DFT results

We ran r²SCAN+D3(BJ) on hexagonal Ga2 Hf1 O6 Zn1 (P-6m2, hexagonal) and found that its average DOS within approximately ±0.2 eV of the Fermi level is 0.103 states/eV per atom.

We ran WC on trigonal Bi2 Ca1 Mn2 (P-3m1, trigonal) (remark: not the ground state) and found that its average DOS within approximately ±0.2 eV of the Fermi level is 0.948 states/eV per atom, its spin polarization P close to the Fermi level is -56.35 % and its largest local magnetic moment (spin contribution) is 4.285 μ_B. As measured, it has an ordered moment of 3.85 μB (trigonal CaAl2Si2-type, for Mn, neutron diffraction).

When Hf6MoCu (Pmmm) is calculated with HISS, the average DOS within approximately ±0.2 eV of the Fermi level is 0.864 states/eV per atom.

We ran DFT (PBEsol) on tetragonal Au2 K1 O4 P1 (I-42m, tetragonal) and found that its average DOS within approximately ±0.2 eV of the Fermi level is 0.108 states/eV per atom.

When cubic Cl3 Cs1 Tl1 (Pm-3m, cubic) is calculated with DFT-LDA, the average DOS within approximately ±0.2 eV of the Fermi level is 0.194 states/eV per atom.

When orthorhombic Al4 Co2 Pt1 (Imm2, orthorhombic) is calculated with hybrid DFT (HSE06), the average DOS within approximately ±0.2 eV of the Fermi level is 0.242 states/eV per atom.

When hexagonal Si1 Te2 (P6₃/mmc, hexagonal) is calculated with BEEF-vdW (remark: doubtful), the average DOS within approximately ±0.2 eV of the Fermi level is 0.617 states/eV per atom.

We ran hybrid DFT (HSE06) on tetragonal Al2 W1 Zn1 (I-4m2, tetragonal) and found that its average DOS within approximately ±0.2 eV of the Fermi level is 0.084 states/eV per atom.

We ran DFT (r2SCAN) on hexagonal Ba1 Pd1 Sb1 (P6₃/mmc, hexagonal) and found that its average DOS within approximately ±0.2 eV of the Fermi level is 0.787 states/eV per atom.

When tetragonal Fe1 Ni3 V2 (P4/mmm, tetragonal) (fixed Mn₂FeNi₃ cell) is calculated with hybrid DFT (HSE06), the average DOS within approximately ±0.2 eV of the Fermi level is 0.421 states/eV per atom, the spin polarization P close to the Fermi level is -16.75 % and the largest local magnetic moment (spin contribution) is 3.134 μ_B.

We ran optB88-vdW on hexagonal As1 Cu1 Nb6 P1 (P-6, hexagonal) (biaxially strained by -1.2% in the (0001) plane) and found that its average DOS within approximately ±0.2 eV of the Fermi level is 0.863 states/eV per atom.

We ran DFT (r2SCAN) on tetragonal Ge1 Mo3 Si5 (I4mm, tetragonal) (biaxially strained by -1% in the (110) plane) and found that its average DOS within approximately ±0.2 eV of the Fermi level is 0.071 states/eV per atom, its strain energy is 4.828 meV atom⁻¹ and its mean in-plane stress (negative in compression) is -5.756 GPa.

We ran WC on cubic Cr1 Rh3 (Pm-3m, cubic) and found that its average DOS within approximately ±0.2 eV of the Fermi level is 0.978 states/eV per atom, its avg. Fermi velocity vF is 4.758 10⁵ m/s, its spin polarization P close to the Fermi level is 36.97 % and its largest local magnetic moment (spin contribution) is 1.758 μ_B.

When LaRhPdSbAs (P4/nmm) (-3% biaxial strain in the (001) plane) is calculated with DFT (PBEsol) (remark: doubtful), the average DOS within approximately ±0.2 eV of the Fermi level is 0.432 states/eV per atom.

We ran rSCAN on Ti3MoSi4 (Pmmm) and found that its average DOS within approximately ±0.2 eV of the Fermi level is 0.558 states/eV per atom.

We ran optB88-vdW on monoclinic Al3 Cu3 Ru4 (Cm, monoclinic) and found that its average DOS within approximately ±0.2 eV of the Fermi level is 0.888 states/eV per atom.

We ran AM05 on orthorhombic CrB ([001]–[010] shear strain: +3%) and found that its average DOS within approximately ±0.2 eV of the Fermi level is 0.669 states/eV per atom, its avg. Fermi velocity vF is 3.400 10⁵ m/s, its strain energy is 5.587 meV atom⁻¹ and its τ_shear is 7.303 GPa.

We ran PBEsol+SOC on cubic Au4 Cu1 In1 (F-43m, cubic) and found that its average DOS within approximately ±0.2 eV of the Fermi level is 0.390 states/eV per atom.

We ran DFT (PBEsol) on rhombohedral B1 Ga2 In1 Sb4 (R3m, rhombohedral) (under an applied pressure of 2 GPa) and found that its average DOS within approximately ±0.2 eV of the Fermi level is 0.091 states/eV per atom.

We ran DFT (r2SCAN) on V2Mn3CoSn2 (R3m) (remark: doubtful: the average over energy may be far from the value at the Fermi level itself, and can even change the other way) and found that its average DOS within approximately ±0.2 eV of the Fermi level is 0.221 states/eV per atom.

We ran DFT (PBEsol) on GeTe2 (I4/mcm) and found that its average DOS within approximately ±0.2 eV of the Fermi level is 0.298 states/eV per atom.

When tetragonal Ga4 Pd3 Sr2 Zn1 (P-4m2, tetragonal) (fixed Sr₂Au₃ZnGa₄ cell) is calculated with MVS, the average DOS within approximately ±0.2 eV of the Fermi level is 0.523 states/eV per atom.

When Zr₂SnC MAX phase (P6₃/mmc, hexagonal) is calculated with r²SCAN+SOC, the average DOS within approximately ±0.2 eV of the Fermi level is 0.384 states/eV per atom.

We ran hybrid DFT (HSE06) on tetragonal In1 Rh2 Ta2 (I4/mmm, tetragonal) and found that its average DOS within approximately ±0.2 eV of the Fermi level is 0.401 states/eV per atom.